- rhombohedral Y₂O₃ (yttria) (space group R3̄c, No. 167): DFT (PBE) lattice constant a 5.804 Å, lattice constant c 15.19 Å
- c-silicon, (001) face, H-capped slab of thickness 10.9 Å: WC ionization energy 5.00 eV
- WMoSe4 (space group C2/m), sheet, 3 layers: HSE06@PBE theoretical smallest direct gap 1.701 eV; vs measured: bulk WMoSe4 (alloy, P63/mmc): smallest direct gap 1.6 eV (80 K, reflectance)
- rock-salt KCl (space group Fm-3m), (001) surface, 18.7 Å film: DFT (r2SCAN) ionization energy 6.55 eV; vs measured: KCl (Fm-3m): ionisation energy 8.72 eV (photoelectric threshold)